Calculated properties

* Ba2HgS5 [Pnma, #62]: SCAN volume 27.9 Å³/atom [experiment: volume = 27.67 Å³/atom (293 K, diffraction)]
* zirconium dodecaboride [Fm-3m, #225]: r²SCANh bulk modulus 243 GPa [experiment: bulk modulus = 234 GPa (from elastic constants measured at low temperature)]
* europium titanium oxide [Pm-3m, #221]: r2SCAN elastic constant C33 365 GPa, elastic constant C44 107 GPa, elastic constant C66 107 GPa [experiment: C44 = 116.3 GPa (cubic perovskite, single crystal, 288 K, resonant ultrasound spectroscopy)]
* bismuthinite (Bi2S3) [Pnma]: revPBE+D3 highest phonon at Γ with LO-TO splitting 298 cm⁻¹
* WOF4 [P-1]: RPBE (remark: it relaxed far from the starting structure) volume 22.7 Å³/atom [experiment: WOF4 (C2/m): volume = 14.86 Å³/atom (diffraction)]
* CoS2 [Pa-3]: r²SCAN, Reuss's bound at 300 K bulk modulus 110 GPa [experiment: bulk modulus = 118.3 GPa (cattierite, single crystal, isothermal, linear P-V fit to 3.6 GPa, static compression)]
* CeWO4Cl [Pc, #7]: RPBE calculated band gap 0.25 eV
* orthorhombic platinum silicide: rVV10 volume 15.9 Å³/atom [experiment: volume = 14.95 Å³/atom (diffraction)]
* scheelite strontium tungstate: r2SCAN (remark: without LO-TO splitting) highest zone-center phonon 933 cm-1 [experiment: highest zone-centre phonon = 921 cm⁻¹ (room-temperature Raman scattering)]
* titanic chloride [P21/c, #14]: BLYP (remark: it relaxed far from the starting structure) formation energy -1.77 eV/atom
* chalcopyrite copper indium diselenide: r2SCAN isotropic shear modulus 23.4 GPa, isotropic Young's modulus 62.3 GPa, isotropic Poisson's ratio 0.331, elastic constant C11 79.5 GPa, elastic constant C12 51.9 GPa, elastic constant C13 52.2 GPa [experiment: shear modulus = 21.81 GPa (polycrystal, 295 K, from pulse-echo speeds of sound), Young's modulus = 68.8 GPa (chalcopyrite, ultrasound), Poisson's ratio = 0.35 (polycrystal, 295 K, from pulse-echo speeds of sound)]
* Ni2Mo3O8 [P63mc, #186]: r2SCAN calculated least direct gap 1.37 eV
* Ti2CS [P63/mmc]: LAK isotropic shear modulus 138 GPa, isotropic Young's modulus 332 GPa, isotropic Poisson's ratio 0.197, elastic constant C11 343 GPa, elastic constant C12 95.8 GPa, elastic constant C13 98.4 GPa [experiment: shear modulus = 125 GPa (hexagonal 211 MAX phase, ceramic, 300 K, ultrasonic echo-pulse), Young's modulus = 293 GPa (polycrystal, sound velocity), Poisson's ratio = 0.16 (ultrasonic pulse-echo sound velocities)]
* kyawthuite (bismuth antimonate) [C2/c, #15]: revPBE lattice constant a 12.265 Å, lattice constant b 4.999 Å, lattice constant c 5.732 Å, cell angle β 102.09 degrees [experiment: b = 4.878 Å (single crystal, single-crystal XRD, on the paper's own axes)]
* MoPt [Pmma, #51]: HSEsol lattice constant a 4.421 Å, lattice constant b 2.693 Å, lattice constant c 4.911 Å [experiment: a = 4.475, b = 2.729, c = 4.914 Å (on the paper's own axes)]
* cadmium chromium selenide spinel: r²SCAN+rVV10 longitudinal speed of sound 4.46 km/s, transverse speed of sound 2.19 km/s, Debye temperature 259 K [experiment: Debye temperature = 360 K (spinel, 90 K)]